Computed values

Calculations on anti-rutile dititanium nitride with r²SCAN yield a formation energy of -1.47 eV per atom. When it is measured, the formation enthalpy is -397.4 kJ/mol (handbook value quoted as experimental).

With SevenNet-l3i5 (machine-learned potential), we obtain for a (10-10)-oriented surface of rhombohedral TiVC2 (R-3m) (slab thickness = 3.5 Å) a surface energy of 2.59 J/m².

Calculations on a two-dimensional (2D) nanosheet of γ-gallium monoselenide (R3m) (1-layer) with LDA yield an ionization potential of 6.07 eV. Experimentally, GaSe (P-6m2) has an ionisation energy of 5.4 eV (ultraviolet photoemission in ultrahigh vacuum).

With GGA-PBE, we obtain for a (010)-oriented surface of orthorhombic GeSiO4 (P21212) (slab thickness = 4.7 Å) an electron affinity of 3.98 eV.